## Zn$_{2}$In$_{2}$O$_{5}$(11$\bar{2}$0) surface in R3m, no. 160, 3.4 Å thick film
N12 results
remark: doubtful: it includes the strain energy of another functional's geometry
surface energy: 0.72 J/m²

## Ge3Si4 in I-4m2, neutral Ge vacancy (site 4 of 4), 28-atom cell, Ge-rich
HSE06 hybrid DFT results
remark: doubtful: it includes the strain energy of another functional's geometry
formation energy: 3.78 eV

## Ba$_{5}$Ca in Amm2, no. 38, neutral Ba$_\text{Ca}$ defect, 36-site supercell
DFT (PBEsol) results
density of states within about 0.4 eV of the Fermi level: 1.614 states/eV per atom

## La$_{2}$Rh$_{2}$Au in P4/mbm, no. 127
HSE12s results
density of states within about 0.4 eV of the Fermi level: 0.497 states/eV per atom

## Rh$_{3}$Pt in I4/mmm, no. 139, neutral O$_\text{i}$ defect, 32-site supercell
HSE06 hybrid DFT results
density of states within about 0.4 eV of the Fermi level: 0.997 states/eV per atom

## Na$_{2}$Ti$_{6}$O$_{13}$ in C2/m, no. 12
r2SCAN meta-GGA results
lattice constant a: 15.10 Å
lattice constant b: 3.727 Å
lattice constant c: 9.204 Å

## Ni$_{2}$In$_{3}$ in P$\bar{3}$m1, no. 164, Ir$_\text{Ni}$ defect, on 1 of 12 sublattice sites
r2SCAN meta-GGA results
lattice constant a: 4.397 Å
lattice constant c: 5.314 Å
mean distance from the doped site to its 11 nearest neighbours: 2.799 Å
change in volume per atom: 1.135 %

## Cu$_{2}$NiIn in P4/nmm, no. 129
r2SCAN meta-GGA results
volume: 13.4 Å³ per atom

## Mg$_{4}$As$_{3}$ in I$\bar{4}$3d, no. 220
HSE06 hybrid DFT results
density of states within about 0.4 eV of the Fermi level: 0.465 states/eV per atom

## Ba$_{2}$YAg$_{3}$Bi$_{4}$ in P$\bar{4}$m2, no. 115, neutral H$_\text{i}$ defect, 30-site supercell
BLYP results
density of states within about 0.4 eV of the Fermi level: 0.314 states/eV per atom

## MnFe$_{2}$Co(11$\bar{2}$0) surface in P$\bar{6}$m2, no. 187, 6.1 Å thick film
r2SCAN meta-GGA results
density of states within about 0.2 eV of the Fermi level: 0.731 states/eV per atom
spin polarisation near the Fermi level: -59.57 %
largest spin moment on one atom: 4.205 μB

## SmCo2Ge2 (101) in I4/mmm, no. 139, 7.3 Å slab
DFT (PBEsol) results
mean distance to the nearest neighbour: 2.351 Å
distance between the film's outermost nuclei: 6.473 Å
shortest distance between two atoms: 2.182 Å

## V3B3C in Cmcm, (001) surface, 7.4 Å film
DFT (PBEsol) results
surface energy: 3.86 J/m²

## M-YTaO4 in C2/c, Ce substituting for Y, 1 in 4
DD-r2SCANH results
calculated widest gap near the Fermi level: 3.171 eV
calculated gap between filled and empty levels: 2.988 eV
net spin moment of the cell: 1 μB
largest spin moment on one atom: 0.962 μB
experiment: undoped YTaO4 (C2/c): band gap = 5.0 eV (transmittance)

## TiSn$_{4}$Se$_{10}$ in C2/m, no. 12
r2SCAN+D3(BJ) results
formation energy: -0.58 eV per atom

## CaLu$_{2}$O$_{4}$ in Fd$\bar{3}$m, no. 227
HSE06 hybrid DFT results
calculated widest gap near the Fermi level: 5.439 eV
calculated gap between filled and empty levels: 5.439 eV

## ScZr2Zn6 in P6/mmm
r2SCAN meta-GGA results
formation energy: -0.37 eV per atom

## MgIrAgIn in F-43m, neutral Ir vacancy, 32-atom cell
HSE06 hybrid DFT results
density of states within about 0.4 eV of the Fermi level: 0.292 states/eV per atom

## Pd6CuIn5 in C2/m, neutral Cu-on-In antisite (site 3 of 3), 24-atom cell, from the pure elements
optB88-vdW results
remark: doubtful: it includes the strain energy of another functional's geometry
formation energy: 0.05 eV

## Na$_{2}$YScSe$_{4}$ in P2/m, no. 10
HSE06 hybrid DFT results
calculated widest gap near the Fermi level: 2.411 eV
calculated gap between filled and empty levels: 2.411 eV

## ordered PbS$_{0.2}$Se$_{0.8}$ in P$\bar{1}$, no. 2
DFT (PBEsol) results
volume: 27.8 Å³ per atom

## VRu$_{3}$(111) surface in Pm$\bar{3}$m, no. 221, 8.7 Å thick film
HSE06 hybrid DFT results
work function: 4.67 eV

## LuFe$_{4}$Ge$_{2}$(100) surface in P4$_{2}$/mnm, no. 136, 7.0 Å thick film
r2SCAN meta-GGA results
remark: doubtful: it includes the strain energy of another functional's geometry
surface energy: 1.87 J/m²

## La2Pt3InGe4 in P-4m2, neutral La-on-Pt antisite (4-fold site), 30-atom cell, from the pure elements
AM05 results
remark: doubtful: it includes the strain energy of another functional's geometry
formation energy: 1.80 eV